{"formula": "WAs2", "sg": "I4/mmm", "xc": "DFT-r2SCAN", "near-Fermi-level density of states (DOS, window half-width ≈ 0.2 eV) [states/eV per atom]": 0.594, "average Fermi velocity [10⁵ m/s]": 5.812}
{"formula": "MgAl2", "sg": "Fd-3m", "case": "-0.75% biaxial strain in the (001) plane", "xc": "DFT-PBEsol", "remark": "without LO-TO splitting", "highest optical phonon frequency at Γ [cm⁻¹]": 445}
{"formula": "Ag3In3SnSb", "sg": "Pm", "case": "-1.2% biaxial strain in the (010) plane", "xc": "PET-OMAD-S (machine-learned potential)", "E_strain [meV per atom]": 1.127, "⟨σ∥⟩ (tension positive) [GPa]": -0.633}
{"formula": "Sr2HfGeO6", "sg": "Fm-3m", "xc": "DFT-PBEsol", "E_form [eV/atom]": -2.90}
{"formula": "CdPtSe2", "sg": "P-3m1", "xc": "DFT-PBE", "volume [Å^3/atom]": 25.9}
{"formula": "Ca2ZnN2", "sg": "I4/mmm", "case": "+1.6% biaxial strain in the (001) plane", "xc": "DFT-PBEsol", "calculated electronic band gap [eV]": 0.76, "expt.": "unstrained Ca2ZnN2 (crystalline Ca2ZnN2, I4/mmm): band gap = 1.6 eV (powder)"}
{"formula": "ordered NbAs0.5P0.5", "sg": "Cc", "xc": "DFT-r2SCAN", "unit-cell edge length a [Å]": 9.610, "b [Å]": 9.610, "length of lattice vector c [Å]": 6.276, "density ρ [g/cm^3]": 7.235, "average nearest-neighbor distance ⟨dNN⟩ [Å]": 2.557, "conventional unit cell angle β [deg]": 112.5}
{"formula": "MgNd", "sg": "P4/mmm", "case": "-2% biaxial strain in the (001) plane", "xc": "DFT-r2SCAN", "magnetization M [μB per atom]": 0.00}
{"formula": "Ga3P2As", "sg": "P3m1", "xc": "GW (G0W0 from PBE)", "calculated direct band gap [eV]": 1.807}
{"formula": "MoMn5Ir2", "sg": "Amm2", "xc": "DFT-PBE", "calculated electronic band gap [eV]": 0.00}
{"formula": "MgZnSSe", "sg": "P3m1", "xc": "PET-OMat-S (machine-learned potential)", "E_form [eV/atom]": -1.03}
{"formula": "NbMnB4", "sg": "Pmmm", "case": "+3% uniaxial strain along [010]", "xc": "DFT (LDA)", "magnetization M [μB per atom]": 0.00}
{"formula": "LiBiZr2O6", "sg": "C2/m", "xc": "DFT (LDA)", "volume [Å^3/atom]": 13.4}
{"formula": "AlBNAs", "sg": "P-6m2", "case": "on the lattice of AlBNP", "xc": "rVV10", "softest optical mode frequency at q = 0 (negative if unstable) [cm⁻¹]": -181.6}
{"formula": "TiPtSi", "sg": "F-43m", "case": "+0.5% uniaxial strain along [001]", "xc": "DFT-r2SCAN", "calculated direct band gap [eV]": 2.091}
{"formula": "PbSiGe2", "sg": "Pmm2", "xc": "DFT (LDA)", "remark": "without LO-TO splitting", "highest optical phonon frequency at Γ [cm⁻¹]": 353}
{"formula": "ScAuH2F2", "sg": "R3m", "case": "at 1.5 GPa", "xc": "vdW-DF-cx", "volume [Å^3/atom]": 12.8}
{"formula": "Ba2SrSeO6", "sg": "R-3", "xc": "DFT-PBEsol", "volume [Å^3/atom]": 14.5}
{"formula": "cubic perovskite BaRuO3", "case": "+0.75% shear strain between [110] and [001]", "xc": "DFT-PBEsol", "average nearest-neighbor distance ⟨dNN⟩ [Å]": 2.154, "minimum distance from Ru to its nearest neighbors [Å]": 1.990, "maximum first-shell bond length around ruthenium [Å]": 1.990}
{"formula": "layered perovskite Na2La2Ti3O10", "xc": "DFT-PBEsol", "volume [Å^3/atom]": 12.3, "expt.": "volume = 12.36 Å³/atom (diffraction)"}
{"formula": "SnSSe", "sg": "P-3m1", "case": "on the lattice of ZrSSe", "xc": "HSEsol", "calculated electronic band gap [eV]": 1.00, "expt.": "SnSSe (alloy, P-3m1): band gap = 1.59 eV (nanostructure, diffuse reflectance)"}
{"formula": "Cu3Ni3In2Sb2", "sg": "Pmm2", "case": "on the lattice of Pd3Ni3In2Sb2", "xc": "DFT-PBEsol", "average nearest-neighbor distance ⟨dNN⟩ [Å]": 2.547, "average of the 11 shortest interatomic distances from the Cu site [Å]": 2.783}
{"formula": "Au3CuSn4", "sg": "C2/m", "case": "-3% biaxial strain in the (001) plane", "xc": "PET-OMAD-S (machine-learned potential)", "volume [Å^3/atom]": 21.0}
{"formula": "VMo3STe7", "sg": "P3m1", "xc": "DFT (LDA)", "remark": "doubtful: it includes the strain energy of another functional's geometry", "E_form [eV/atom]": -0.36}